Computed values

formula	symmetry	case	functional	result	observed
barium orthosilicate (Ba2SiO4)	No. 173	-	DFT-r2SCAN	ρ 5.34 g/cm³; E_hull (compound itself excluded from the hull) 32 meV atom⁻¹; cohesion energy 6.10 eV per atom	Ba2SiO4 (Pnma): density 5.4 g/cm³
Hf3Pd2CuInSn2	P3m1	(0001) surface	DFT-r2SCAN	surface energy σ 1.60 J m⁻²	-
Ba2Y8Fe13	P-3m1	-	DFT-r2SCAN	mean atomic volume 23.2 Å³ per atom	-
Mg5PdCd4Si10P20	No. 82	-	DFT-r2SCAN	ρ 3.16 g/cm³; E_hull (compound itself excluded from the hull) 25 meV atom⁻¹; cohesion energy 3.68 eV per atom	-
CaMnF4	No. 123	-	r2SCAN+U	shear modulus 31 GPa; E-modulus 85 GPa	-
BaSrC3	No. 12	-	DFT-r2SCAN	compression modulus 57 GPa	-
BaSr2PdBO2N	No. 129	(001) slab	r2SCAN+rVV10	E_vac − EF 1.92 eV	-
Na2Sr5Ca4Sn3O4	No. 65	(100) slab	r2SCAN+rVV10	E_vac − EF 3.00 eV	-
bismuth scandate (BiScO3)	No. 161	-	DFT-HSE06	theoretical E_gap 4.29 eV	-
platinum digermanide (PtGe2)	No. 58	-	DFT-r2SCAN	mean atomic volume 17.7 Å³ per atom	volume 17.39 Å³/atom (diffraction)
TlMgB5O10	No. 14	-	DFT-r2SCAN	mean atomic volume 9.0 Å³ per atom	-
Sc2WAl3	No. 166	-	a learned potential, on a structure that the potential relaxed and DFT didn't	volume of the MLFF-optimized structure without DFT optimization 17.90 Å³ per atom; ΔEf with both energy and relaxation from an ML potential instead of DFT -0.383 eV per atom; MLIP energy above competing phases (MLIP-relaxed structure, no DFT relaxation) 22 meV atom⁻¹	-
NaC7Bi3	No. 175	-	r2SCAN+rVV10	compression modulus 75 GPa	-
LiZr2Ge2PS	No. 129	(001) slab	the study of adsorption in HSE06 (starting from r2SCAN's structures)	hydrogen adsorption energy calculated with the HSE06 hybrid functional 1.14 eV; energy of adsorption of CO from the Heyd–Scuseria–Ernzerhof (HSE06) functional -0.38 eV; ΔE_ads(H) − ΔE_ads(CO) (HSE06) 1.52 eV	-
lime (calcium oxide)	-	(100) slab, against: Si	band alignment (HSE06, as a correction to r2SCAN+rVV10)	ΔEc relative to Si (HSE06, lowest-energy surface) 4.67 eV; energy barrier for hole transfer from silicon at the most stable face with the HSE06 hybrid functional -0.50 eV; minimum band offset relative to silicon (HSE06) -0.50 eV	-
β-GaSe	P63/mmc	-	r2SCAN+rVV10	mean atomic volume 24.5 Å³ per atom	volume 24.24 Å³/atom (diffraction)